CoAgPtNiAl4 (space group Pmmm); rMS-RPBEl; average DOS within approximately ±0.2 eV of the Fermi level: 0.345 states/eV per atom; spin polarization P close to the Fermi level: -18.51 %; max. atomic spin moment m_s: 1.002 μB
HfPtTe4 (space group P2/m); rev-vdW-DF2; average DOS within approximately ±0.2 eV of the Fermi level: 0.418 states/eV per atom
ZrFePt4 (space group F-43m); GAM; average DOS within approximately ±0.2 eV of the Fermi level: 1.089 states/eV per atom; spin polarization P close to the Fermi level: -61.27 %; max. atomic spin moment m_s: 3.300 μB
Zr4NbCN4 (space group R3m), (0001)-plane biaxial strain: +3.6%, cell clamped out of plane; PBEsol (remark: doubtful: the k-mesh, or the interpolation on it, may be too coarse); average DOS within approximately ±0.2 eV of the Fermi level: 0.348 states/eV per atom
Hf3VCo4 (space group P4/mmm); HSE06; average DOS within approximately ±0.2 eV of the Fermi level: 0.294 states/eV per atom; spin polarization P close to the Fermi level: 49.28 %; max. atomic spin moment m_s: 1.668 μB
PbTe (space group F-43m), cell parameters taken from HgTe; LDA; average DOS within approximately ±0.2 eV of the Fermi level: 0.319 states/eV per atom; average Fermi velocity: 5.624 10⁵ m/s; elastic stiffness coefficient c11: 57.77 GPa; elastic stiffness coefficient c12: 105.9 GPa; elastic stiffness coefficient c44: -59.51 GPa
beta-Zr; PBEsol+SOC; average DOS within approximately ±0.2 eV of the Fermi level: 1.855 states/eV per atom; average Fermi velocity: 3.981 10⁵ m/s
B2 RhFe, cell parameters taken from RhGa; LDA; average DOS within approximately ±0.2 eV of the Fermi level: 1.249 states/eV per atom; average Fermi velocity: 2.862 10⁵ m/s; spin polarization P close to the Fermi level: -63.89 %; G_H: 73.02 GPa; E_Hill: 194.5 GPa; elastic stiffness coefficient c11: 247.6 GPa [observed: unstrained RhFe (Pm-3m): Young's modulus 170 GPa (measured Young's modulus)]
MnPd8 (space group I4/mmm), (110) in-plane biaxial strain of -1%; PBEsol; average DOS within approximately ±0.2 eV of the Fermi level: 1.397 states/eV per atom; spin polarization P close to the Fermi level: 14.55 %; max. atomic spin moment m_s: 3.859 μB; ΔE vs. the undeformed cell: 1.530 meV per atom; average in-plane stress (tensile positive): -1.771 GPa
TiPtTe4 (space group P2/m); SOGGA; average DOS within approximately ±0.2 eV of the Fermi level: 0.644 states/eV per atom
Ni2Ti3Cu3Al2 (space group Pm); r²SCAN; average DOS within approximately ±0.2 eV of the Fermi level: 0.750 states/eV per atom; spin polarization P close to the Fermi level: 6.64 %; max. atomic spin moment m_s: 0.647 μB
LaFeGa5 (space group P4/mmm); r²SCAN (remark: not the ground state; doubtful); average DOS within approximately ±0.2 eV of the Fermi level: 0.460 states/eV per atom
Au2Ag3 (space group R-3m); vdW-DF-cx; average DOS within approximately ±0.2 eV of the Fermi level: 0.262 states/eV per atom
TaRh2 (space group Immm), cell parameters taken from TaPd2; PBEsol; average DOS within approximately ±0.2 eV of the Fermi level: 1.118 states/eV per atom; average Fermi velocity: 3.057 10⁵ m/s; G_H: 75.93 GPa; E_Hill: 205.2 GPa; Voigt-Reuss-Hill Poisson ratio ν_VRH: 0.351; isotropic aggregate V_P: 4.858 km s⁻¹
Co2Ge (space group P-62m); HSE06 (remark: doubtful: the cell isn't fully relaxed); average DOS within approximately ±0.2 eV of the Fermi level: 0.128 states/eV per atom; spin polarization P close to the Fermi level: 99.64 %; max. atomic spin moment m_s: 1.845 μB
CaTiH4 (space group R-3m); PBEsol; average DOS within approximately ±0.2 eV of the Fermi level: 0.293 states/eV per atom; G_H: 49.02 GPa; E_Hill: 123.5 GPa; elastic stiffness coefficient c11: 143.3 GPa; elastic stiffness coefficient c12: 60.04 GPa; elastic stiffness coefficient c13: 44.83 GPa